Al1 Fe2 Ga3 Rh6 (space group I4mm)
functional: PET-OMat-S (machine-learned potential)
cell volume per atom: 13.8 Å³/atom

indium(III) bromide (InBr3) (space group C2/m)
functional: r²SCAN+D4
cell volume per atom: 31.7 Å³/atom
observed: volume = 30.33 Å³/atom (diffraction)

Au1 Hf1 Ti1 (space group P-3m1)
functional: hybrid DFT (HSE06)
cell volume per atom: 18.3 Å³/atom

YAlCO (space group R-3m)
functional: SG4
cell volume per atom: 13.1 Å³/atom

Ir1 Mo7 (space group Pm-3)
functional: OFR2
cell volume per atom: 15.4 Å³/atom

S4 Te2 Zr3 (space group P-3m1), +1% isotropic strain within the (0001) plane
functional: r²SCAN+rVV10
cell volume per atom: 25.9 Å³/atom

cadmium cyanamide (CdCN2) (space group I-4m2)
functional: DFT (LDA)
cell volume per atom: 15.6 Å³/atom
observed: CdCN2 (R-3m): volume = 13.10 Å³/atom (diffraction)

Cd1 O5 Si1 Sn1 (space group C2/c), uniaxial strain ∥ [001]: -2.4%
functional: DFT (r2SCAN)
cell volume per atom: 12.0 Å³/atom

Li3 P2 Sb1 Sr3 (space group P-62m)
functional: DFT (r2SCAN)
cell volume per atom: 24.0 Å³/atom

Be1 Se2 Te3 Zn4 (space group Cm)
functional: vdW-DF3-opt1
cell volume per atom: 24.6 Å³/atom

SrIrNiP2 (space group I-4m2)
functional: DFT (PBEsol)
cell volume per atom: 17.3 Å³/atom

sodium hydride (NaH) (space group R3m)
functional: TPSS
cell volume per atom: 14.0 Å³/atom
observed: NaH (Fm-3m): volume = 14.53 Å³/atom (diffraction)

Al1 In3 P2 (space group Ibam)
functional: hybrid DFT (HSE06)
cell volume per atom: 23.6 Å³/atom

Ag1 Au4 Ni1 (space group P4/mmm)
functional: OFR2
cell volume per atom: 15.9 Å³/atom

Cd1 Mg1 O2 (space group R-3m)
functional: SCAN
cell volume per atom: 11.1 Å³/atom

Al4 As4 In1 Sb1 (space group R3m)
functional: DFT (PBEsol)
cell volume per atom: 25.1 Å³/atom

Ta2W3CN4 (space group P3m1)
functional: DFT (r2SCAN)
cell volume per atom: 10.5 Å³/atom

PbCd3S4 (space group Cm), +1% biaxial strain in the (100) plane
functional: hybrid DFT (HSE06)
cell volume per atom: 26.9 Å³/atom

Li1 S1 Sc1 Te1 (space group R-3m)
functional: DFT (PBEsol)
cell volume per atom: 21.8 Å³/atom

Ag4 Pd1 Sr1 (space group F-43m)
functional: r²SCAN+SOC
cell volume per atom: 20.1 Å³/atom

Cd4STe3 (space group Amm2)
functional: DFT (PBEsol)
cell volume per atom: 31.6 Å³/atom

Ca1 Si4 Sr1 (space group I-4m2)
functional: r²SCAN+SOC
cell volume per atom: 21.6 Å³/atom

Mo2 Ta3 (space group R-3m)
functional: hybrid DFT (HSE06)
cell volume per atom: 16.8 Å³/atom

Cu1 Ir1 Sc2 (space group Fm-3m), +2.4% isotropic strain within the (110) plane
functional: DFT (LDA)
cell volume per atom: 16.0 Å³/atom